Calculated properties

crystal  symmetry  case  observed  theory  remark  result
SrTiGa4  P6/mmm  -  -  PBEsol  doubtful  density of states within about 0.2 eV of the Fermi level 0.671 states/eV per atom
orthorhombic AuTe2I  No. 51  +1.5% (010) biaxial strain  -  PBE+D3(BJ)  doubtful  density of states within about 0.2 eV of the Fermi level 0.104 states/eV per atom
MoTi2NbN4  P2/m  on the lattice of ZrTi2NbN4  -  r²SCAN  -  density of states within about 0.2 eV of the Fermi level 0.475 states/eV per atom
orthorhombic lead iron tantalate (Pb2FeTaO6)  No. 25  -  Pb2FeTaO6 (alloy, R3m): ordered moment = 3.08 μB (for Fe, 10 K, neutron powder diffraction)  rVV10  not the ground state  density of states within about 0.2 eV of the Fermi level 0.285 states/eV per atom; spin polarisation near the Fermi level -53.81 %; largest spin moment on one atom 3.175 μB
orthorhombic Fe6CoNi  No. 38  +1% biaxial strain in (001), no Poisson relaxation  -  PBEsol  -  density of states within about 0.2 eV of the Fermi level 0.973 states/eV per atom; spin polarisation near the Fermi level -41.19 %; largest spin moment on one atom 2.536 μB; mean in-plane stress, positive in tension 4.312 GPa
monoclinic FeCo2NiB2  No. 8  -  -  LAK  -  density of states within about 0.2 eV of the Fermi level 0.454 states/eV per atom; spin polarisation near the Fermi level -28.89 %; largest spin moment on one atom 2.863 μB
W5Co  Cmmm  at 7.5 GPa  -  PW91  -  density of states within about 0.2 eV of the Fermi level 0.887 states/eV per atom; spin polarisation near the Fermi level -17.95 %; largest spin moment on one atom 1.240 μB
rhombohedral InGaTe3  No. 155  -  -  r²SCAN+D3(BJ)-ATM  -  density of states within about 0.2 eV of the Fermi level 0.127 states/eV per atom
rock-salt indium nitride  No. 225  [001] axis strained uniaxially by -1.6%  -  PBEsol  doubtful  density of states within about 0.2 eV of the Fermi level 0.021 states/eV per atom
Ni5CoSi2Ge  Amm2  -  -  TPSS  -  density of states within about 0.2 eV of the Fermi level 0.492 states/eV per atom
tetragonal Ni2RuCuAl2  No. 115  -  -  PBEsol  -  density of states within about 0.2 eV of the Fermi level 0.838 states/eV per atom
trigonal Co2NiSi6  No. 164  -  -  WC  -  density of states within about 0.2 eV of the Fermi level 0.227 states/eV per atom
SnSi2  P6/mmm  -  -  MS2  -  density of states within about 0.2 eV of the Fermi level 0.554 states/eV per atom; mean Fermi velocity 10.85 10⁵ m/s
SnSiMoO6  R3  -  -  rev-vdW-DF2  -  density of states within about 0.2 eV of the Fermi level 0.357 states/eV per atom; spin polarisation near the Fermi level 100 %; largest spin moment on one atom 1.632 μB
tetragonal praseodymium oxychloride (PrOCl)  No. 129  +1.5% (001) biaxial strain  -  LDA  -  density of states within about 0.2 eV of the Fermi level 3.446 states/eV per atom; spin polarisation near the Fermi level 100 %; largest spin moment on one atom 1.904 μB; energy relative to the unstrained cell 3.758 meV/atom; mean in-plane stress, positive in tension 1.967 GPa
tetragonal titanium aluminide (TiAl)  No. 129  [110] axis strained uniaxially by +3%  -  PBEsol  -  density of states within about 0.2 eV of the Fermi level 0.950 states/eV per atom; uniaxial stress, positive in tension 2.048 GPa
tetragonal Ti2CoCu  No. 123  [100] axis strained uniaxially by -2%  -  PBEsol  -  density of states within about 0.2 eV of the Fermi level 1.139 states/eV per atom; mean Fermi velocity 2.832 10⁵ m/s; energy relative to the unstrained cell 2.429 meV/atom; uniaxial stress, positive in tension -2.649 GPa